Computed values

Crystal & Space group & System & expt. & Theory & Result \\
\hline
1T-NbSe2 & P-3m1 & +1.5% uniaxial strain along [1-100], other dimensions held & - & vdW-DF-cx & density of states within about 0.2 eV of the Fermi energy 0.621 states/eV per atom; ⟨v_F⟩ 4.412 10⁵ m/s; strain energy E_s 2.183 meV atom⁻¹; uniaxial normal stress (compression negative) 1.877 GPa \\
iron telluride & No. 194 & - & volume 17.67 Å³/atom (diffraction) & MACE-MPA-0 (machine-learned potential) & average volume per atom 18.5 Å^3/atom \\